First-principles data

Calculations on In$_{2}$BP$_{3}$O$_{12}$ (space group #176) with r²SCAN+rVV10 yield a cell length a of 8.147 Å and a cell length c of 7.768 Å. Experiment gives it a = 8.17, c = 7.737 Å (293 K, diffraction).

Calculations on double perovskite WCoBa2O6 with RPBE yield a cell length a of 8.248 Å. As measured, it has a = 8.106 Å (cubic double perovskite, rock-salt ordered, 300 K, neutron powder diffraction).

With DFT (PBEsol), we obtain for bixbyite-type thulium(III) sulfide a cell length a of 12.368 Å. Experiment gives it a = 12.449 Å (θ, Mn2O3 type).

Calculations on α-iron tetraphosphide (space group #14) with r²SCAN+rVV10 yield a cell length a of 4.605 Å, a unit-cell parameter b of 13.613 Å, a cell length c of 6.979 Å and an interaxial angle β of 101.56 degrees.

Calculations on rock-salt rubidium iodide (space group #225) with hybrid DFT (HSE06) yield a cell length a of 7.453 Å. In experiments on it, a = 7.33 Å (rock salt, 298 K).

Calculations on rock-salt calcium sulfide (space group #225) with r²SCAN-L yield a cell length a of 5.665 Å. In the lab, it shows a = 5.7 Å (rock salt).

Calculations on LaOBr (lanthanum oxybromide) (space group #129) with PBE0 yield a cell length a of 4.082 Å and a cell length c of 8.374 Å. When LaOBr (P4/nmm) is measured, a = 4.159, c = 7.392 Å.

Calculations on KSi$_{2}$P$_{3}$ (space group #15) with DFT (PBE) yield a cell length a of 10.218 Å, a unit-cell parameter b of 10.217 Å, a cell length c of 21.370 Å and an interaxial angle β of 96.87 degrees.

Calculations on CsIO$_{3}$ (cesium iodate) (space group #160) with revPBE+D3 yield a cell length a of 6.706 Å and a cell length c of 8.349 Å. In the lab, it shows a = 6.605 Å.

With r²SCAN+D3, we obtain for antifluorite potassium selenide a cell length a of 7.615 Å. In the lab, K2Se (Fm-3m) shows a = 7.675 Å (C1).

Calculations on spinel ZnFe2O4 (space group Fd-3m) with r²SCAN+U yield a cell length a of 8.449 Å. In experiments on it, a = 8.43 Å (franklinite, spinel).

Calculations on α-ThSi2-type lanthanum disilicide with BLYP yield a cell length a of 4.498 Å and a cell length c of 13.822 Å. When it is measured, a = 4.27, c = 13.74 Å (ThSi2 type).

Calculations on orthorhombic Ag2SO4 (space group Fddd) with B3LYP yield a cell length a of 5.900 Å, a unit-cell parameter b of 11.329 Å and a cell length c of 12.430 Å. Experiment gives it a = 5.82 Å (oF56, on the paper's own axes).

With rev-vdW-DF2, we obtain for LiCrGe$_{2}$O$_{6}$ (space group #14) a cell length a of 9.618 Å, a unit-cell parameter b of 8.730 Å, a cell length c of 5.343 Å and an interaxial angle β of 103.08 degrees. When it is measured, a = 9.792, b = 8.715, c = 5.335 Å (monoclinic pyroxene, low-temperature, 2 K, neutron powder diffraction, on the paper's own axes).

Calculations on DyFeO3 (space group Pnma) with DFT (r2SCAN) yield a cell length a of 5.600 Å, a unit-cell parameter b of 7.587 Å and a cell length c of 5.256 Å. In the lab, it shows a = 5.304, b = 5.598, c = 7.624 Å (orthorhombic perovskite, powder, 300 K, Pbnm setting, x-ray diffraction, on the paper's own axes).

Calculations on lacunar spinel GaV$_{4}$S$_{8}$ (space group #216) with DFT (PBE) yield a cell length a of 9.729 Å. Experiment gives it a = 9.661 Å (diffraction).